Calculated properties

At the DFT (r2SCAN) level, BBeFe (No. 62) shows a shear modulus of 182 GPa and a Young modulus of 431 GPa.

According to DFT (r2SCAN), BH5Na2 (No. 160) has a volume of 10.7 Å³/atom.

According to DFT (r2SCAN), Hf3O12Sc4 (No. 2) has a bulk modulus B0 of 197 GPa.

According to DFT (r2SCAN), a (111)-oriented surface of CaO3 (No. 41) (remark: may be polar) has a surface energy of 0.97 J m-2.

According to DFT (PBEsol), a (021)-oriented surface of Cr2Ga6Zr3 (No. 59) has a surface energy of 1.96 J m-2.

According to DFT (r2SCAN), a (10-12)-oriented surface of GaMg2 (No. 190) has a surface energy of 0.78 J m-2.

According to r²SCAN+U, Ruddlesden-Popper Fe2O6Sr3 has an E_f of -2.55 eV per atom. As measured, it has a formation enthalpy of -684.6 kcal/mol (298 K).

At the hybrid DFT (HSE06) level, Cd3O2S (No. 9) shows a calculated electronic band gap of 1.15 eV.

According to HSE06 with spin-orbit coupling, spinel AgIn5S8 has a difference between the direct and fundamental band gaps (HSE06+SOC) of 0.05 eV and a spin–orbit lowering of the HSE06 gap Eg of 0.01 eV.

According to DFT (r2SCAN), bridgmanite (MgO3Si) (No. 62) has a magnetic moment per atom of 0.00 μB/atom.

According to r²SCAN+U, Mg2FeO4 (Cmmm) has a maximum local magnetic moment of 1.95 μ_B, a μ0M of 0.00 T and an energy of the lowest non-ferromagnetic order relative to the ferromagnetic state of -15 meV per magnetic atom.

According to DFT (r2SCAN), Fe4CoSiB2 (I4/mcm) has a magnetic moment per atom of 1.26 μB/atom. Measurements on Fe4CoSiB2 (alloy, tetragonal Cr5B3 type, I4/mcm) find a saturation moment per atom of 0.905 μB (5 K, SQUID magnetometry).

At the the RPA on formation and cohesion (on r²SCAN's orbitals) level, CaMg (Pm-3m) shows a cohesive energy E_coh from ACFDT-RPA of 1.53 eV per atom and a formation energy from exact exchange plus RPA correlation (EXX+RPA) of -0.066 eV per atom.

At the r²SCAN+U level, Ba4Mo3O10 (No. 139) shows a shear modulus of 58 GPa and a Young modulus of 152 GPa.

At the the RPA on formation and cohesion (on r²SCAN's orbitals) level, CaGaGeH (No. 156) shows a cohesive energy E_coh from ACFDT-RPA of 3.08 eV per atom and a formation energy from exact exchange plus RPA correlation (EXX+RPA) of -0.46 eV per atom.

At the DFT (r2SCAN) level, H6MgZr2 (No. 164) shows an E_f of -0.51 eV per atom.